compound & space group & method & result & expt. \\
\hline
Nb₆PdRu & I4/mmm & r²SCAN & optical absorption per unit volume of a small spherical particle in water between 400 and 700 nm 11 μm²/μm³; optical absorption per unit volume of a small spherical particle in water between 700 and 1350 nm 2.6 μm²/μm³ & - \\
Zn4B2O7 & C2 & r²SCAN & average Bader volume per Zn atom 11.5 Å^3; average Bader volume per B atom 1.9 Å^3; average Bader volume per O atom 16.5 Å^3 & - \\
La2PtP2 & P63/mmc & r²SCAN & K_0 101 GPa & - \\
Ca2AgSi & Fm-3m & r²SCAN & volume per atom 23.6 Å³/atom & - \\
As₂BaNb₂ & I4/mmm & r²SCAN & volume per atom 23.6 Å³/atom & - \\
Br₆KRbU & P3̄1c & r2SCAN+U & magnitude of C_Q(K) 0.956 MHz; highest ν_NQR(K) 0.478 MHz; bromine electric field gradient (V_zz) 9.92 ×10²¹ V/m²; (V_xx − V_yy)/V_zz at the Br site 0.34; magnitude of C_Q(Br) 74.0 MHz; highest ν_NQR(Br) 37.7 MHz & - \\
Hf2FeIr2CuGa2 & P-4m2 & r2SCAN with spin–orbit coupling & magnetic anisotropy energy density 2.06 MJ/m³; magnetocrystalline energy 1.6 meV per magnetic atom & - \\
Ca₈IrPt₂ & Cm & r²SCAN & density of states at the Fermi level 0.42 per eV per atom & - \\
Fr(H2SeO3)(HSeO3) & P1 & r²SCAN & average net Bader charge per Fr atom 0.93 e; average net Bader charge per H atom 0.65 e; average net Bader charge per Se atom 2.06 e; average net Bader charge per O atom -1.17 e & - \\
NaPt3O4 & Pm-3n & r²SCAN & wavelength of the reflectance dip 440 nm; reflectance at the dip 25 % & - \\
alpha-BiI & C2/m & HSE06 & computed smallest direct band-gap energy E_g,dir 1.17 eV; computed E_g^SOC 0.00 eV & band gap 0.17 eV (roughly, a direct gap, at 80 K, by angle-resolved photoemission, on a single crystal) \\
Ag₈ScZn₂ & C2/m & r²SCAN & K_0 103 GPa & - \\
CrF₃In & P1̄ & r2SCAN with spin–orbit coupling & magnetic anisotropy energy density 0.45 MJ/m³; magnetocrystalline energy 0.22 meV per magnetic atom & - \\
BiGaZr₆ & Pm3̄ & r²SCAN & density of states at the Fermi level 0.88 per eV per atom & - \\
Pt9Zn2Ga & P4/mmm & r²SCAN & E_form -0.39 eV/atom & - \\
Na4AuSn & Fmmm & r²SCAN & tin electric field gradient (V_zz) 7.84 ×10²¹ V/m²; (V_xx − V_yy)/V_zz at the Sn site 0.19 & - \\